RbN (P4/nmm) was studied in r²SCAN, where its volume equals 36.7 Å³ per atom. Within r²SCAN, NbSi (Pnma) (no spin) is found to have a volume of 15.4 Å³ per atom. Within r²SCAN, La2Mn2Ge2N (C2/m) is found to have a volume of 19.6 Å³ per atom. Within r2SCAN+U, NiFeHTeO6 (P1) is found to have a volume of 10.1 Å³ per atom. Ca3La3(BO3)5 (P6_3mc, No. 186) was studied in r2SCAN0, where its volume equals 11.6 Å³ per atom. When Ca3La3(BO3)5 (P63mc) is measured, the volume is 11.81 Å³/atom (diffraction). Within r²SCAN, Yb2MoN4 (P21/c) is found to have a volume of 14.2 Å³ per atom. BaLa5Ir3 (P-6m2, No. 187) was studied in r²SCAN, where its volume equals 35.9 Å³ per atom. Within r2SCAN+rVV10, SnNbO3 (Ima2) is found to have a volume of 15.0 Å³ per atom. ScSnO2 (R-3m, No. 166) was studied in r²SCAN, where its volume equals 14.9 Å³ per atom. Cu2V2O7 (P-1) was studied in r2SCAN+U, where its volume equals 12.2 Å³ per atom. As measured, Cu2V2O7 (P-1) has a volume of 12.24 Å³/atom (diffraction). Within r2SCAN+rVV10, SnMo2Se5 (P1, No. 1) is found to have a volume of 22.8 Å³ per atom. Within HSEsol, GeSe2S (Pna2_1, No. 33) is found to have a volume of 26.0 Å³ per atom. Within r2SCAN+rVV10, ZrNbMoS5 (Cmcm, No. 63) is found to have a volume of 19.0 Å³ per atom. Within r²SCAN, TaN2 (P-6m2, No. 187) is found to have a volume of 10.5 Å³ per atom. Cu3ScO3 (P6_3/mcm, No. 193) was studied in r²SCAN, where its volume equals 11.7 Å³ per atom. Ba3SrO3 (Pm-3m) was studied in r²SCAN, where its volume equals 23.3 Å³ per atom. Within r2SCAN+rVV10, Al2SnAs2 (Amm2, No. 38) is found to have a volume of 24.2 Å³ per atom. Within r2SCAN+U+rVV10, SrTb2Fe2O7 (P4_2/mnm, No. 136) is found to have a volume of 12.2 Å³ per atom. When it is measured, the volume is 12.42 Å³/atom (diffraction). Within r²SCAN, Ba2LuO5 (P1, No. 1) is found to have a volume of 17.0 Å³ per atom. CrAl (Pm-3m, No. 221) was studied in r²SCAN, where its volume equals 14.5 Å³ per atom. Within r2SCAN+rVV10, Ni2TeS (Pc, No. 7) (NSP calculation) is found to have a volume of 15.7 Å³ per atom. Within r²SCAN, GeMo2N4 (Pnnm, No. 58) is found to have a volume of 10.5 Å³ per atom. Within r²SCAN, SrMg3In (P4/nmm, No. 129) is found to have a volume of 27.7 Å³ per atom. Bi2Fe2O5 (Pnma, No. 62) was studied in r2SCAN+U+rVV10, where its volume equals 13.7 Å³ per atom. ZrRuF8 (P-1, No. 2) (NSP calculation) was studied in r2SCAN+rVV10, where its volume equals 13.1 Å³ per atom. Fe3Rh4 (R-3, No. 148) was studied in r²SCAN, where its volume equals 13.6 Å³ per atom. Within r²SCAN, Cs2FeH8 (I-42m, No. 121) is found to have a volume of 17.2 Å³ per atom. Fe6CoRh2 (I4/mmm, No. 139) was studied in r²SCAN, where its volume equals 12.4 Å³ per atom. Within r2SCAN+rVV10, NiCoMnMo4B7N7SeS7Br3Cl3 (P-3, No. 147) is found to have a volume of 16.5 Å³ per atom. Within r²SCAN, Mg4SnB2 (C2/m, No. 12) is found to have a volume of 16.7 Å³ per atom. Within r2SCAN+rVV10, SnP2S7 (P2/c, No. 13) is found to have a volume of 26.9 Å³ per atom. Within r2SCAN+rVV10, HfGeAs2 (Cmcm, No. 63) is found to have a volume of 20.0 Å³ per atom.